{"compound": "ZnAg3", "space_group": "Pm-3m", "system": "constrained to the Ag3Hg lattice", "method": "HSE06", "density of states within about 0.2 eV of the Fermi level [states/eV per atom]": 0.237, "mean Fermi velocity [10⁵ m/s]": 14.79}
{"compound": "lead hafnium oxide (PbHfO3)", "space_group": "R-3", "experiment": "PbHfO3 (perovskite, Pbam): band gap 3.4 eV (optical measurement)", "method": "HSE06", "remark": "doubtful: it relaxed to a cell whose proportions differ from the given one's by over 8%", "calculated smallest direct gap [eV]": 4.956}
{"compound": "ZnBa2F6", "space_group": "I4/mmm", "system": "(110)-plane biaxial strain: -3%", "method": "HSE06", "strain normal to the (110) plane [%]": 3.271}
{"compound": "Zn2PdCu3Ca", "space_group": "Fmm2", "system": "(001)-plane biaxial strain: +1.6%", "method": "r2SCAN", "lattice constant a [Å]": 5.083, "lattice constant b [Å]": 9.427, "lattice constant c [Å]": 8.991, "density [g/cm³]": 7.214, "mean distance to the nearest neighbour [Å]": 2.544, "shortest distance from Pd to its first shell of neighbours [Å]": 2.557}
{"compound": "Ga2CuRh2MnTi2", "space_group": "P-4m2", "method": "HSE06", "volume [Å³ per atom]": 13.5}
{"compound": "HfSn2Se5S", "space_group": "Cm", "system": "constrained to the Sn2PtSe5S lattice", "method": "rev-vdW-DF2", "calculated band gap [eV]": 0.00}
{"compound": "VNaCs2ClF5", "space_group": "I4mm", "system": "AFM, alternating (101) planes", "method": "PBEsol", "volume [Å³ per atom]": 18.8}
{"compound": "Al2Ga3N2As3", "space_group": "Cm", "method": "HSE06", "calculated band gap [eV]": 0.00}
{"compound": "SrSbS4", "space_group": "P-1", "system": "(001)-plane biaxial strain: +1.5%", "method": "r2SCAN", "volume [Å³ per atom]": 26.5}
{"compound": "S2As2O9", "space_group": "P21/c", "system": "at 1 gigapascals", "method": "HSE06+D3(BJ)", "calculated smallest direct gap [eV]": 6.127}
{"compound": "SnTi2Ca2O8", "space_group": "C2/m", "method": "PBEsol", "bulk modulus [GPa]": 129}
{"compound": "CuFe3", "space_group": "Pm-3m", "method": "BEEF-vdW", "remark": "doubtful", "lowest optical phonon at the zone centre (negative if imaginary) [cm⁻¹]": 184.8}